DFT results

tetragonal C5H5NO [P4_12_12]
functional: r²SCAN+D3(BJ)
remark: doubtful
me*: 4.17 m₀

monoclinic SrCaSnPbTe4 [P2/m], +3% uniaxial strain along [010]
functional: PBEsol
me*: 0.19 m₀

AgCNSe [Pnnm], +1.2% biaxial strain in the (010) plane
functional: PBEsol
me*: 0.43 m₀

orthorhombic Mg2TeO5 [Cmcm]
functional: mTASK
me*: 0.62 m₀

trigonal ordered LiTaSe1.5S0.5 [P3m1]
functional: optB88-vdW
me*: 0.46 m₀

monoclinic BiO2 [C2/c], +3% biaxial strain in the (100) plane, other dimensions held
functional: r2SCAN
me*: 0.85 m₀

monoclinic Cs2SrSnGeS4 [Cm]
functional: mBEEF
me*: 0.54 m₀

Ga2Al8P4Sb5As [C2]
functional: r2SCAN
me*: 0.24 m₀

trigonal CsHgScCl6 [P312]
functional: TASK
remark: doubtful
me*: 1.70 m₀

monoclinic SrCa4MgSe6 [C2/m]
functional: PBEsol
remark: doubtful
me*: 0.39 m₀

ZnAl4Sb4S [R3m]
functional: MVS
me*: 0.27 m₀

C4H6N4O3S2 [P-1]
functional: HSE06+D3(BJ)
me*: 2.73 m₀

Zn6S2Te3Se [P1], at 4 GPa
functional: r2SCAN
me*: 0.15 m₀

rhombohedral GaAl3BP5 [R3m], -0.5% biaxial strain in the (10-10) plane
functional: r2SCAN
me*: 0.21 m₀

cubic K3SeF [Pm-3m]
functional: PBEsol+D3(BJ)
me*: 0.29 m₀

rhombohedral NaLi2Rh3S6 [R-3], +0.8% uniaxial strain along [0001]
functional: PBEsol
me*: 0.38 m₀

cubic ordered Mg0.25Zn0.75Po [P-43m]
functional: TASK
me*: 0.07 m₀

orthorhombic ZnAl2O4 [Cmcm]
functional: PBEsol
me*: 0.33 m₀

WZ InP
functional: HSE06
me*: 0.09 m₀
experiment: InP (P63mc): electron mass 0.078 m_e (nanostructure, along c, magneto-photoluminescence up to 29 T)

HP1-SiS2, +2.4% shear strain between [010] and [100]
functional: rev-vdW-DF2
me*: 0.56 m₀

tetragonal Sn3Ge3Se5Te [P4mm]
functional: r2SCAN
me*: 0.18 m₀

tetragonal In2YAl2N5 [I-4m2]
functional: r2SCAN
me*: 0.20 m₀

monoclinic C6H12 [P2_1/c], at 2 GPa
functional: vdW-DF-cx
me*: 1.48 m₀

cubic Ca6HfS8 [Fm-3m], +1.5% uniaxial strain along [111]
functional: r2SCAN
me*: 0.57 m₀